Computed values

B3 ZnO; DFT-HSE06; calculated E_gap 2.38 eV [measured: band gap = 3.27 eV (zinc blende)]
Cu3LaAl2O6 (space group #12); DFT-HSE06; calculated E_gap 3.17 eV
α-alane (AlH3); PBE0; calculated E_gap 4.44 eV [measured: optical gap = 3.72 eV (powder, UV-vis diffuse reflectance absorption edge)]
CdS (space group #194); PBE+D3(BJ); calculated E_gap 0.71 eV [measured: CdS (phase not stated): band gap = 2.43 eV (298 K, direct, bulk value)]
NbW (space group #221), (1,1) superlattice; DFT-PBEsol; calculated E_gap 0.00 eV
rock-salt RbBr (space group Fm-3m); HSE06@PBE; calculated E_gap 5.47 eV [measured: band gap = 7.2 eV (rock salt, mostly low-temperature values)]
LiBaAs (space group P-6m2); GW (G₀W₀@PBE); calculated E_gap 1.14 eV
Cs2PbCl6 (space group Fm-3m), +1.2% biaxial strain in the (001) plane; DFT-HSE06; calculated E_gap 2.55 eV
HfPtSi (space group #216), under biaxial strain of +1.2% in the (001) plane; DFT (LDA); calculated E_gap 1.19 eV
MgO (space group Fm-3m), at 9 GPa; HSE06@PBE; calculated E_gap 7.03 eV [measured: MgO (rock-salt, Fm-3m) at ambient pressure: band gap = 7.8 eV (approximate)]
InAl2N3 (space group #164); PBE0@PBE; calculated E_gap 4.52 eV
rutile HfO2 (space group P42/mnm); DFT-PBEsol; calculated E_gap 3.98 eV [measured: HfO2 (phase not stated): band gap = 5.68 eV]
NaLi5S3 (space group #44); HSE06@PBE; calculated E_gap 4.40 eV
LuCuS2 (space group #156), lattice parameters set to ScCuS2 values; revPBE; calculated E_gap 1.28 eV
In2GaP3 (space group #119), lattice parameters set to In2AlP3 values; HSE06@PBE; calculated E_gap 1.57 eV
cubic CdF2; WC; calculated E_gap 2.95 eV [measured: band gap = 8.0 eV (approximate)]
CsNbF6 (space group R-3); PW91; calculated E_gap 5.37 eV
sphalerite (ZnS), at 7.5 GPa; HSE06@PBE; calculated E_gap 3.81 eV [measured: ZnS (F-43m) at ambient pressure: band gap = 3.7 eV (295 K, optical transmission)]
NaNCO (space group R3m), at 8 GPa; GW (G₀W₀@PBE); calculated E_gap 7.86 eV
zinc-blende ZnSe (space group #216); HSE06@PBE; calculated E_gap 2.40 eV [measured: band gap = 2.82 eV]
AlBNAs (space group R3m), -3% uniaxial strain along [0001]; GW (G₀W₀@PBE); calculated E_gap 1.24 eV
β-Sn (space group I41/amd), +2% biaxial strain in the (001) plane; PBE+D3(BJ); calculated E_gap 0.00 eV [measured: unstrained Sn (I41/amd): band gap = 0 eV (a metal, no gap)]
antifluorite Mg2Sn (space group Fm-3m), +3% biaxial strain in the (001) plane, other dimensions held; optB88-vdW; calculated E_gap 0.00 eV [measured: unstrained Mg2Sn (antifluorite, Fm-3m): band gap = 0.21 eV (298 K)]
Al2BAs3 (space group P3m1), +2.4% shear strain between [1-100] and [0001]; DFT-PBEsol; calculated E_gap 0.37 eV